[r²SCAN+SOC] Al1 Lu1 Pd1 (Pnma, no. 62), +1.5% uniaxial strain along [001]: average DOS within approximately ±0.4 eV of the Fermi level = 0.430 states/eV per atom
[rev-vdW-DF2] Ag2 Br6 Te1 (R-3, no. 148): lowest q = 0 optical phonon frequency ν_opt (minus sign if imaginary) = 21.47 cm⁻¹
[r²SCAN+rVV10] Ge1 La2 Lu2 O1 Si1 (Cmmm, no. 65): average DOS within approximately ±0.4 eV of the Fermi level = 0.680 states/eV per atom, energy per atom referenced to the I4mm atomic arrangement = 0.229 meV atom⁻¹
[r2SCAN meta-GGA] N2 Sc3 Sn1 (P6_3/mmc, no. 194), at 6 GPa: reflectance at 589 nm = 52.18 %, n(589 nm) = 2.592, n(193 nm) = 1.766, absorption index k at 193 nm = 1.931
[HSE06+D3(BJ)] C28H16N2 (C2/c, no. 15), +1.2% shear strain between [010] and [001]: calculated minimum direct band gap = 2.235 eV, directionally averaged hole effective mass (harmonic mean) = 5.667 m₀, strain-induced change in total energy = 0.008 meV atom⁻¹, shear stress τ = 0.027 GPa
[vdW-DF-C09] Cl6 Ga1 In1 Mn1 (P312, no. 149), spins alternating (0001) planes: calculated band-gap energy = 1.5 eV
[PBEsol+D3(BJ)] Cl1 F3 Sn1 (Cmcm, no. 63), at 4 GPa (remark: without LO-TO splitting): ω_max(Γ) = 656 cm⁻¹
[r2SCAN meta-GGA] Cu1 S2 Tl1 (P-4m2, no. 115): bulk modulus K = 64 GPa
[TPSS] NbVN2 (Pmm2), +1.5% uniaxial strain along [010]: average DOS within approximately ±0.2 eV of the Fermi level = 0.127 states/eV per atom
[r2SCAN meta-GGA] Au3 La4 Li1 (Pmm2, no. 25): mean atomic volume = 28 A^3/atom
[r2SCAN meta-GGA] Ca3 Hf1 O8 Sr3 (C2/m, no. 12), +2% uniaxial strain along [001]: calculated band-gap energy = 4.4 eV
[DFT-LDA] Ag1 Cu1 Se1 (P6_3/mmc, no. 194): mean atomic volume = 16 A^3/atom [lab value: Ag1 Cu1 Se1 (Pmmn): volume = 17.57 Å³/atom (diffraction)]
[PET-OMAD-S (machine-learned potential)] Pd3Sb2Sn3 (R-3m): shear modulus (VRH average) = 14.83 GPa, Young's modulus E in the Hill approximation = 41.97 GPa, elastic constant C11 = 88.30 GPa, elastic constant C12 = 69.45 GPa, elastic constant C13 = 92.44 GPa, elastic constant C33 = 140.6 GPa
[HSE06 hybrid DFT] Ag2 Au1 Bi1 Sn1 (P3m1, no. 156) (remark: doubtful: it includes the strain energy of another functional's geometry): enthalpy of formation = 0.2 eV/atom
[r²SCAN-L] Ba1 O6 Pt1 Ru1 (P-31c, no. 163): calculated band-gap energy = 0.0 eV
[WC] CdHg3S2TeSe (Imm2), Imm2 order with 100% unlike pairs (remark: doubtful: it includes the strain energy of another functional's geometry): enthalpy of formation = -0.3 eV/atom
[r2SCAN meta-GGA] Pt8 Ti1 (I4/mmm, no. 139), -1% uniaxial strain along [110]: mean atomic volume = 15 A^3/atom [lab value: unstrained Pt8 Ti1 (I4/mmm): volume = 14.96 Å³/atom (diffraction)]
[rVV10] Br1 C7 F4 N1 (Pna2_1, no. 33), at 4 GPa: CBM effective mass = 2.66 m₀
[HSE06 hybrid DFT] BaCr2O5 (Pmmn), +4.5% uniaxial strain along [001], other dimensions held: calculated band-gap energy = 2.8 eV
[r2SCAN meta-GGA] Li1 O6 Ti2 Y1 (R3, no. 146), +1% uniaxial strain along [11-20], other dimensions held (remark: doubtful): CBM effective mass = 3.23 m₀
[MACE-MPA-0 (machine-learned potential)] Fe1 Mn1 Pt1 Ti1 (Pmmm, no. 47) (remark: doubtful: it relaxed to a cell whose proportions differ from the given one's by over 8%): enthalpy of formation = -0.4 eV/atom
[rVV10] HfReS2Se2 (P-3m1): bulk modulus K = 39 GPa
[DFT (PBEsol)] Gd1 Ge2 Mn1 Ru1 (I-4m2, no. 119), +1% biaxial strain in the (001) plane: lattice constant a = 4.047 Å, unit-cell parameter c = 10.48 Å, volumetric mass density = 8.867 g/cc, average nearest-neighbour interatomic distance = 2.574 Å, minimum first-shell distance around Gd = 3.129 Å, longest Gd–X distance (X = first-shell neighbor) = 3.311 Å
[GLLB-SC] Cd1 Pb1 Se2 (P6_3mc, no. 186), -1.5% uniaxial strain along [11-20] (remark: doubtful): CBM effective mass = 0.30 m₀